Calculated properties

Formula, Symmetry, Theory, Result, lab value
rhombohedral Cr2(SO4)3, "R-3, #148", optB88-vdW, ΔHf -1.59 eV atom⁻¹, formation enthalpy = -2949.7 kJ/mol (298 K)
UO, Fm-3m, PBEsol, volume 13.8 Å^3/atom, volume = 14.89 Å³/atom (diffraction)
beta-GaS, -, r²SCAN+rVV10, electronic dielectric constant 5.88, "electronic permittivity = 5.3 (hexagonal, along c)"
YAH (YAlO3), -, r²SCAN0, ΔHf -3.59 eV atom⁻¹, "YAlO3 (perovskite, Pnma): formation enthalpy = -1813.4 kJ/mol (298 K)"
CaO, -, r²SCAN+D3, length of lattice vector a 4.774 angstrom, "a = 4.811 Å (rock salt, single crystal, 297 K, X-ray diffraction)"
orthorhombic BiO(IO3), "Pca2_1, #29", HSE06+D3, ΔHf -0.71 eV atom⁻¹, -
MgIn2S4, Imma, HSEsol, ΔHf -0.98 eV atom⁻¹, -
tetragonal CuFeSe2, "P-42m, #111", LAK, volume 23.0 Å^3/atom, CuFeSe2 (P-42c): volume = 21.12 Å³/atom (diffraction)